At the DFT (LDA) level, a sheet of NiF2 shows an electron affinity χ of 6.14 eV.
At the PBE+D3(BJ) level, TiSnSe2Te2 (Pm) shows an average Sn-site bond length (6 nearest neighbors) of 2.862 Å.
At the PET-OMat-S (machine-learned potential) level, ordered Cs0.5Na0.5Cl (Cmcm, #63) shows an average volume per atom of 32.4 Å^3/atom.
According to DFT (PBEsol), CoTaW2 (F-43m, #216) (remark: not the ground state) has an elastic stiffness constant C12 of 212.4 GPa, an elastic stiffness constant C44 of 115.0 GPa, a maximum local spin moment of 1.215 μ_B, a Voigt-Reuss-Hill Poisson ratio ν_VRH of 0.336, a speed of sound (longitudinal, polycrystalline) of 4.811 km s⁻¹ and a v_t (polycrystal) of 2.391 km s⁻¹.
At the DFT (PBEsol) level, lithium disilicate (Ccc2, #37) (biaxially strained by +2% in the (001) plane) shows an E_strain of 4.591 meV/atom and an average in-plane stress (tensile positive) of 3.465 GPa.
According to DFT (PBEsol), ordered BaAgP0.5Sb0.5 (P-6m2, #187) (fixed Ba2Ag2PAs cell) has a Hill-averaged shear modulus G_H of 33.74 GPa, a Young's modulus E in the Hill approximation of 87.35 GPa, an elastic stiffness constant C11 of 140.8 GPa, an elastic stiffness constant C12 of 65.74 GPa, an elastic stiffness constant C13 of 48.73 GPa and an elastic stiffness constant C33 of 73.60 GPa.
According to DFT (PBEsol), InO2ScSe (P2/m, #10) (at 20 gigapascals) has a maximum distance from Sc to its first-shell neighbors of 1.941 Å and a ΔV/V_0 of -15.26 %.
According to DFT (LDA), lead selenide (Cmcm, #63) ([100] axis strained uniaxially by +2.4%) has an average volume per atom of 26.8 Å^3/atom. Measurements on unstrained PbSe (Fm-3m) find a volume of 28.67 Å³/atom (298 K, diffraction).
According to PET-OMat-S (machine-learned potential), Al4CoNiPt2 (P4/mmm, #123) has an average volume per atom of 13.4 Å^3/atom.
At the DFT (PBEsol) level, Mn2Pd (P-3m1) (remark: doubtful) shows a mean density of states in a window of roughly ±0.2 eV centred on E_F of 1.163 states/eV per atom and an average v_F of 3.165 10⁵ m/s.
At the PET-OMat-S (machine-learned potential) level, Au2CuSn (P-6m2) (remark: doubtful: it relaxed to a cell whose proportions differ from the given one's by over 8%) shows an average volume per atom of 20.6 Å^3/atom.
At the MACE-MPA-0 (machine-learned potential) level, Ba3O9SrTa2 (P-3m1, #164) shows an average volume per atom of 16.1 Å^3/atom. When Ba3O9SrTa2 (P63/mmc) is measured, the volume is 16.34 Å³/atom (diffraction).
According to DFT (PBEsol), BrI2K3 (P4/mmm, #123) has an average volume per atom of 35.5 Å^3/atom.
According to DFT (PBE), a free-standing 2D crystal of cadmium iodide (ε_biax = -1% in plane) has a calculated E_g^dir of 2.655 eV.
At the PBE0@PBE level, ZnAl2O4 spinel (Fd-3m) shows a calculated E_g^dir of 6.947 eV.
At the DFT (r2SCAN) level, a free-standing 2D crystal of ordered In0.5Ga0.5S (remark: doubtful) shows an electron affinity χ of 4.31 eV.